compound	symmetry	system	theory	remark	calculated electronic band gap [eV]	expt.
CuCr$_4$VS$_8$	#216	-1.5% biaxial strain in the (001) plane	GGA-PBE	not the ground state	0.34	-
ScInN2	R-3m	+2% biaxial strain in the (0001) plane, other dimensions held	GW (G0W0@PBE)	-	2.32	-
ScNbSe4	P-6m2	-	vdW-DF	-	0.00	-
Hf2S3O	P21	-1.6% biaxial strain in the (100) plane	GGA-PBE	-	1.25	-
Sn$_2$GeSi$_5$	#8	-	GGA-PBE	-	0.00	-
Ti$_3$Rh$_5$	#55	+1.12% shear strain between [100] and [001]	DFT-LDA	-	0.00	-
AlGaN2	Cm	-	HSE06@PBE	-	4.28	-
Ti3Pt3GeSi2	P-6	-	BLYP	-	0.00	-
cubic perovskite BiAlO$_3$	-	-	DFT-LDA	-	1.56	-
Mo$_4$Cr$_3$N$_7$	#12	-	GGA-PBEsol	-	0.00	-
La$_2$O$_2$Se (lanthanum oxyselenide)	#164	+1% uniaxial strain along [0001]	DFT-LDA	-	2.20	-
MgZn$_2$O$_3$	#156	-	GW (G0W0@PBE)	-	2.60	MgZn2O3 (alloy, P63mc): band gap = 3.99 eV (film, optical transmission)